{"formula": "rhombohedral AgBiSe2", "sg": "R-3m, rhombohedral", "case": "ε_biax = -2.4% in the (11-20) plane", "xc": "SevenNet-0 (machine-learned potential)", "energy relative to the unstrained cell [meV/atom]": 6.488, "mean in-plane stress, positive in tension [GPa]": -1.746}
{"formula": "InB2AlN4", "sg": "P3m1", "xc": "PET-OMAD-S (machine-learned potential)", "remark": "without LO-TO splitting", "highest zone-center phonon frequency [cm⁻¹]": 1184}
{"formula": "MnAuSb", "sg": "F-43m, cubic", "experimental value": "ordered moment 4.2 μB (for Mn)", "xc": "r²SCAN", "remark": "not the ground state", "density of states within about 0.2 eV of the Fermi level [states/eV per atom]": 0.256, "mean Fermi velocity [10⁵ m/s]": 5.568, "spin polarisation near the Fermi level [%]": -11.19, "largest spin moment on one atom [μB]": 4.291}
{"formula": "Bi2O2Se", "sg": "I4/mmm, tetragonal", "case": "pressurized to 4.5 GPa", "experimental value": "Bi2O2Se (body-centred tetragonal, I4/mmm) at ambient pressure: electron mass 0.14 m_e (single crystal, in the basal plane, 10 K, ARPES)", "xc": "DFT-LDA", "mean electron effective mass [electron masses]": 0.16}
{"formula": "B8P3As2Sb3", "sg": "P3m1", "xc": "PET-MAD-S 1.6 (machine-learned potential)", "formation energy [eV per atom]": 0.04}
{"formula": "ordered Sn1.5Ge1.5N4", "sg": "R-3m, rhombohedral", "xc": "GGA-PBE", "shear modulus (Hill average) [GPa]": 121.6, "Young's modulus (Hill average) [GPa]": 297.1, "elastic constant C11 [GPa]": 354.0, "elastic constant C12 [GPa]": 92.59, "elastic constant C13 [GPa]": 77.08}
{"formula": "ordered Sn0.5Ge0.5Te", "sg": "P4/mmm, tetragonal", "case": "ε_biax = +1% in the (100) plane", "xc": "PET-OMat-S (machine-learned potential)", "remark": "without LO-TO splitting", "highest zone-center phonon frequency [cm⁻¹]": 79}
{"formula": "ordered W0.75Mo0.25Te2", "sg": "Pm, monoclinic", "xc": "GGA-PBE", "calculated band gap [eV]": 0.00}